monoclinic Co4Sb3Sc8Sn (Cm, No. 8); HSE06; computed band gap 0.0 eV
tetragonal AuInTe2 (I-42d, No. 122); PET-OMAD-S+D3(BJ) (machine-learned potential); energy of formation 0.0 eV per atom
orthorhombic Fe5MnPd2 (Pmmm, No. 47), -1% (001) biaxial strain; r²SCAN; longest distance from Fe to its first shell of neighbours 3.300 Å; strain normal to the (001) plane 1.733 %
monoclinic Ag2Li2S4Ti (C2, No. 5); PBEsol; computed band gap 1.5 eV
HgPbZn2Te4 (C2/m); r²SCAN; volume 27 Å³ per atom
trigonal Ge4Pd4Pt3 (P3m1, No. 156), cell parameters taken from Pt3Ni4Ge4; r²SCAN; mean distance to the nearest neighbour 2.420 Å; mean distance from the Pd site to its first shell of neighbours 2.655 Å
tetragonal Ga2MgPd5 (I4/mmm, No. 139); PBEsol; bulk modulus 155 GPa
cubic Laves phase Co2Nb, +3% uniaxial deformation along [001]; TM; volume 12 Å³ per atom [experiment: unstrained Co2Nb (Fd-3m): volume = 12.95 Å³/atom (diffraction)]
monoclinic C8H4N2 (P2_1/c, No. 14), at p = 1 GPa; DD-RSH-CAM; computed band gap 5.6 eV
triclinic C10H6F2N4 (P-1, No. 2); BEEF-vdW; volume 11 Å³ per atom [experiment: volume = 10.78 Å³/atom (293 K, diffraction)]
BAl6As6Sb (R3m); PBEsol; energy of formation -0.2 eV per atom
rhombohedral As7B3Ga4 (R3m, No. 160), -1% (0001) biaxial strain; HSE06; lattice constant a 3.700 Å; lattice constant c 65.33 Å; density 5.375 g/cm³; mean distance to the nearest neighbour 2.203 Å; shortest distance from As to its first shell of neighbours 2.067 Å; longest distance from As to its first shell of neighbours 2.446 Å
orthorhombic PbSe2TeZn2 (Immm, No. 71); r²SCAN; energy of formation -0.4 eV per atom
rhombohedral AsHSr (R3m, No. 160), -0.75% (0001) biaxial strain; HSE06; mean electron mass 0.36 electron masses
rhombohedral CrCsTe2 (R3m, No. 160), -0.5% (0001) biaxial strain; HSE06; largest spin moment on one atom 3.344 μB
CdZr3C2 (P63/mmc); PBEsol; volume 16 Å³ per atom